Calculated properties

Task: estimate the r²SCAN result for C$_{4}$NbTi$_{3}$ [#215].
Answer: electronic density of states near the Fermi level (within about 0.2 eV) 0.389 states/eV per atom

Q: What does DFT-LDA give for RbKAl<sub>2</sub>Br<sub>8</sub> [No. 65]?
A: The atomic volume is 30.5 Å³/atom.

In experiments on NSc (Fm-3m), the highest zone-centre phonon is 340.7 cm⁻¹ (film, spectroscopic ellipsometry).
Task: estimate the GGA-PBEsol result for B1 NSc (remark: without LO-TO splitting).
Answer: highest phonon wavenumber at q = 0 (without LO–TO splitting) 304 cm^-1

Task: estimate the PET-OMAD-S (machine-learned potential) result for Si4GeSn3 [Cmm2].
Answer: lowest optical phonon frequency at Γ (imaginary shown as negative) 48.92 cm^-1

Task: estimate the GGA-PBEsol result for Ba2In2O5 [Ima2] (-1% uniaxial strain along [100]).
Answer: electron effective mass 0.26 m_e

As measured, unstrained ZrO2 (cubic fluorite, Fm-3m) has a band gap of 5.8 eV (indirect).
Q: What does r2SCAN+rVV10 give for ZrO2 [Fm-3m] (on the lattice of CeO2)?
A: The computed band gap is 3.25 eV.

Q: What does GGA-PBE give for GeInSc [#216] (with the lattice vectors of ScAuGe)?
A: The mean nearest-neighbour (NN) spacing is 2.721 Å and the average In-site bond length (8 nearest neighbors) is 2.721 Å.

Q: What does r²SCAN give for ZrMo5N6 [C2/m] (-0.8% biaxial strain in the (001) plane)?
A: The atomic volume is 10.3 Å³/atom.

Task: estimate the GGA-PBE result for Ba$_{4}$CdSn$_{2}$Tl [#166].
Answer: atomic volume 38.6 Å³/atom

Task: estimate the DFT-LDA result for LiPtInGa [F-43m].
Answer: electronic density of states near the Fermi level (within about 0.2 eV) 0.227 states/eV per atom and average Fermi velocity 10.90 10⁵ m/s

Q: What does GGA-PBE give for AlCuNi [#8] (uniaxial strain ε = -1.2% along [001])?
A: The atomic volume is 12.3 Å³/atom.

When LiO3Ta (R3c) at ambient pressure is measured, the smallest direct gap is 4.9 eV (298 K).
Q: What does PBE0@PBE give for LiO$_{3}$Ta [#161] (pressurized to 12 GPa)?
A: The computed E$_{g}$ (direct) is 6.686 eV.